DFT results

Formula  Space group  System  Functional  Remark  Conduction band minimum below the vacuum level [eV]  experiment
RbTlI2  R-3m  (10-10) surface, 4.3 Å film  N12-SX  -  3.09  -
KNa2P  Pmmn  (100) surface, 9.8 Å film  PBEsol+D3(BJ)  -  2.30  -
matlockite-type PbFI  -  sheet, 1L nanosheet  MS-PBEl  -  4.01  -
CsTlF2(001)  C2/m  thickness t = 10.8 Å  HSE12s  -  1.65  -
AuGaS2(010)  Cc  thickness t = 12.6 Å  rev-vdW-DF2  -  4.32  -
Li3YAs2  -  (10-10) film, slab thickness of about 11 Å, indexed in the ordered cell, Li atoms nearest the surface replaced with Na  r²SCAN  -  2.63  -
Mg5SSe4  Immm  (010) surface, 5.4 Å film  rVV10  -  3.28  -
Pb3SeTe2(010)  C2/c  thickness t = 20.2 Å  LDA  -  4.45  -
ordered Sn0.5Ge0.5O2(100)  Pmmm  thickness t = 7.6 Å  PBEsol  -  6.16  -
La2GaN3(001)  C2/c  thickness t = 5.9 Å  HISS  -  1.88  -
TlFeBr4(001)  Pnna  thickness t = 10.1 Å  HISS  not the ground state  4.68  -
ordered Mg0.4Cd0.6Se0.2Te0.8(11-20)  R3m  thickness t = 9.0 Å  r²SCAN  -  3.71  -
cubic BAs(110)  -  thickness t = 11.8 Å  LAK  -  4.76  -
RbMgAgTe2  -  (100) film, about 9 Å thick  PBEsol  -  2.83  -
MgSi2O5  Cmcm  (001) surface, 19.2 Å film  r2SCAN+D3(BJ)-ATM  -  3.35  -
Mg2HgSe3  Cc  (010) surface, 12.7 Å film  PBEsol  -  4.43  -
MoTe2  P-6m2  sheet, 1 layer  HSE06  -  3.69  MoTe2 (P63/mmc): electron affinity 4.14 eV (film, 5.6 nm, UPS valence edge combined with the Tauc gap)
HgS  Pmn21  (100) surface, 15.3 Å film  LDA  -  4.91  -
Cs2HgSnTe4(100)  I-42m  thickness t = 13.5 Å  SG4  -  3.84  -
Zn3STe2  Imm2  (100) surface, 12.4 Å film  BEEF-vdW  -  3.89  -
ordered Ga0.5Al0.5Se0.5S0.5  P3m1  sheet, 1L nanosheet  r2SCAN+D3(BJ)  doubtful  3.31  -
Li2Ba2ThS5(100)  C2/m  thickness t = 12.0 Å  HSEsol  -  2.61  -
LuSeO3F  P21/m  (010) surface, 10.3 Å film  HSE06  -  2.25  -
CrI3  R-3  sheet, 2 layers  r2SCAN+rVV10  -  4.67  -
ordered LaNiAs0.5P0.5(11-20)  P-6m2  thickness t = 4.1 Å  GAM  -  2.97  -
At  Cmce  sheet, 3-layer-thick film  HSE12s  -  4.81  -
CoAs2O6(10-11)  P-31m  thickness t = 12.1 Å  PBEsol  not the ground state  5.75  -
InGaAlP3(010)  Cc  thickness t = 17.8 Å  r2SCAN+D3(BJ)  -  3.99  -
SnGe4Si  I-4m2  (100) surface, 6.1 Å film, hydrogen-capped  MS1  -  3.23  -
B5P2AsSb2(010)  Imm2  thickness t = 6.8 Å  PBEsol  -  4.83  -
ordered In0.25Al0.75As0.75Sb0.25(010)  Cm  thickness t = 6.3 Å  LDA  -  4.94  -
NaIrS2(10-10)  P-3m1  thickness t = 15.7 Å  PBEsol  -  4.24  -